monoclinic RuNiSb$_{2}$ in P2$_{1}$/m, element: Sb
functional: r2SCAN+rVV10, harmonic
r2SCAN-calculated lowest optical vibrational frequency at Γ (minus sign for imaginary modes): 75 1/cm
highest zone-centre mode frequency from r²SCAN, neglecting LO–TO splitting: 247 1/cm
r2SCAN frequency of the softest cell-doubling mode (imaginary shown as negative): 52 1/cm
largest imaginary phonon frequency (r2SCAN, given as negative, 0 if none): 0 1/cm
highest lattice vibrational frequency from the r2SCAN meta-GGA: 248 1/cm
⟨ω$_{ph}$⟩ (r2SCAN): 155 1/cm

Ga4SnTeSe3 in Pnma
functional: r2SCAN+rVV10
volume: 26.4 Å3/atom

monoclinic SbSO$_{4}$F in Cc
functional: r²SCAN
computed bandgap: 5.33 eV

tetragonal Ni$_{2}$Ca$_{3}$ in I4/mmm
functional: r²SCAN
calculated density: 2.95 g/cc
energy above the convex hull of competing phases: 258 meV atom⁻¹
E$_{coh}$: 2.94 eV per atom
electronic density of states at the Fermi level N(E$_{F}$): 0.63 per eV per atom

BiTeI in Pnma
functional: r2SCAN+rVV10, averaged at 300 K
direction-averaged hole mass: 0.91 m_e

hexagonal Ti$_{2}$CO in P6$_{3}$/mmc
functional: r²SCAN
volume: 10.1 Å3/atom

orthorhombic Tc$_{4}$LaGe$_{2}$ in Cmmm
functional: r²SCAN
volume: 17.9 Å3/atom

2H-MoS$_{2}$ in P6$_{3}$/mmc
functional: r2SCAN, of the electrons alone, at long wavelengths
birefringence: 1.464
refractive index: 3.419
observed: size of the birefringence = 1.34 (layered, uniaxial, at 1550 nm, optically negative, spectroscopic ellipsometry), refractive index = 4.7 (molybdenite, at 589.3 nm)

orthorhombic Bi$_{4}$Ba$_{3}$KO$_{12}$ in Pmm2
functional: r²SCAN
width of the transparency window above the lowest plasmon: 0.56 eV
hyperbolic bandwidth: 0.00 eV
CIELAB chroma: 20
L*: 33
a* value: -10
colour coordinate b*: -17

tetragonal CdAgTaHf$_{2}$ in I4mm
functional: r²SCAN
magnetic moment per atom: 0.00 Bohr magnetons per atom

orthorhombic CaKP in Pnma
functional: r2SCAN+rVV10
E$_{f}$: -0.97 eV per atom

cubic NaH in F$\bar{4}$3m
functional: r²SCAN
largest squared coupling factor of the longitudinal thickness mode: 9.6 %
piezoelectric charge coefficient d$_{33}$ along the direction of its maximum: 16.0 pC/N
e$_{33}$,max: 0.44 C/m²
maximum effective transverse piezoelectric coefficient e$_{31}$,f: 0.38 C/m²
maximum longitudinal piezoelectric voltage coefficient: 263.4 mV m/N
maximum energy harvesting figure of merit e$_{31}$,f²/ε: 2.9 GPa

hexagonal PbNaP in P6$_{3}$/mmc
functional: r2SCAN with spin-orbit coupling
r2SCAN+SOC band gap: 0.00 eV

monoclinic ordered Ta$_{0.5}$Nb$_{0.5}$Se$_{2}$S in Pm
functional: r2SCAN+rVV10
magnetic moment per atom: 0.00 Bohr magnetons per atom

rhombohedral BeLi$_{2}$Ge in R3m
functional: PBEsol
volume: 13.7 Å3/atom

Cs2Sn2O3 in R-3m
functional: r2SCAN+rVV10
electron DOS mass: 0.70 m_e
effective electron mass m$_{n}$* in the direction of lowest mass: 0.38 m_e
electron effective mass in the heaviest direction: 0.61 m_e
splitting between the lowest and next conduction bands at the conduction band minimum: 0.00 eV
hole DOS mass: 0.26 m_e
lowest hole effective mass in any crystal direction: 0.26 m_e

monoclinic ZrCaF$_{6}$ in P2$_{1}$/m, no spin
functional: r²SCAN
E$_{f}$: -4.15 eV per atom

CoPtO2 in R-3m
functional: r²SCAN
calculated density: 11.61 g/cc
energy above the convex hull of competing phases: -113 meV atom⁻¹
E$_{coh}$: 5.10 eV per atom
electronic density of states at the Fermi level N(E$_{F}$): 0.10 per eV per atom

monoclinic RuSb$_{2}$Te in P2$_{1}$/c, element: Sb
functional: r2SCAN+rVV10, harmonic
single-axis r.m.s. atomic displacement √⟨u²⟩ of Sb at T = 298 K (r2SCAN with van der Waals correction): 0.072 angstrom

CdCl2·2H2O in C2/m
functional: r2SCAN+D4
computed bandgap: 4.44 eV

tetragonal KN$_{3}$
functional: r2SCAN+rVV10
calculated density: 2.13 g/cc
energy above the convex hull of competing phases: -36 meV atom⁻¹
E$_{coh}$: 4.07 eV per atom
observed: density = 2.04 g/cm³ (293 K)

cubic CoCaCsH$_{6}$ in F$\bar{4}$3m
functional: r²SCAN
ε$_{∞}$: 3.59
min ω$_{opt}$(Γ): 37 1/cm
maximum zone-center phonon frequency with LO-TO splitting: 1773 1/cm
mean wavenumber of the polar vibrational modes: 37 1/cm

tetragonal Cu$_{2}$CaAs$_{2}$ in I4/mmm
functional: r²SCAN
volume: 17.8 Å3/atom

monoclinic NbBr$_{4}$ in C2/m
functional: r2SCAN+D4
E$_{f}$: -1.07 eV per atom

monoclinic Y$_{4}$CI$_{5}$ in C2/m
functional: r2SCAN+rVV10
highest plasma frequency ω$_{p}$ in any direction: 2.57 eV
ω$_{p}$,max/ω$_{p}$,mid: 2.4

YPtN in F-43m
functional: r2SCAN+D4
magnetic moment per atom: 0.00 Bohr magnetons per atom

trigonal Th$_{2}$AsON in P3m1
functional: a calculation of effective masses (r2SCAN on HSE06's structure, without spin-orbit coupling)
lowest hole effective mass in any crystal direction: 0.82 m_e
highest hole effective mass in any crystal direction: 1.79 m_e
vertical energy spacing from the valence band edge to the next band below: 0.00 eV
minimum interband spacing to the next-higher band over near-edge electron states: 1.55 eV
minimum splitting between the top two valence bands near the VBM: 0.00 eV
larger of mean m$_{e}$* and mean m$_{h}$* at the r²SCAN level: 1.00 m_e

orthorhombic NiYSi in Pnma
functional: a learned potential, quasi-harmonic to first order, on a structure that the potential relaxed and DFT didn't
α$_{L}$ (directional avg., 300 K, ML potential): 11.0 ppm/°C
MLIP-predicted mean CLTE, 300 K to 1000 K: 11.7 ppm/°C
thermodynamic Grüneisen parameter at 300 K computed with a machine-learned interatomic potential: 1.69
α$_{V}$ K$_{T}$ (300 K, ML potential): 3.82 MPa/K
linear thermal expansion coefficient along the a axis at 300 K from a machine-learning potential: 13.8 ppm/°C
coefficient of thermal expansion in the b direction at 300 K calculated with a machine learning interatomic potential: 9.1 ppm/°C

rhombohedral InBF$_{4}$ in R3m
functional: r²SCAN
E$_{f}$: -2.71 eV per atom

Na2AuBi in Cmcm
functional: r2SCAN with spin-orbit coupling
r2SCAN+SOC band gap: 0.34 eV
r2SCAN topological gap: 0.00 eV

cubic Sn$_{7}$Ir$_{3}$ in Im$\bar{3}$m
functional: r2SCAN+rVV10
magnetic moment per atom: 0.00 Bohr magnetons per atom

orthorhombic Ti$_{2}$HfO in Cmmm
functional: PBEsol, Reuss's bound at 300 K
Reuss-averaged bulk modulus at 300 K (PBEsol): 155 GPa